{"formula": "La3Mg", "sg": "Pm-3m", "case": "(111) surface, 8.7 Å film", "xc": "optB88-vdW", "remark": "doubtful: it includes the strain energy of another functional's geometry", "surface energy [J/m2]": 1.0}
{"formula": "WSSe", "sg": "P-3m1", "case": "2D form, 3 layers", "xc": "LDA", "hole mass (harmonic mean over directions) [m_e]": 0.763}
{"formula": "graphite (carbon)", "sg": "P63/mmc", "case": "2D form, 4 layers", "xc": "vdW-DF-cx", "work function [eV]": 4.4, "experimental value": "C (graphene, P63/mmc): work function = 4.6 eV (monolayer)"}
{"formula": "YInHf2O7", "sg": "C2", "xc": "GGA-PBEsol", "hole mass (harmonic mean over directions) [m_e]": 2.776, "highest zone-centre vibration of the computed cell [cm⁻¹]": 865.3}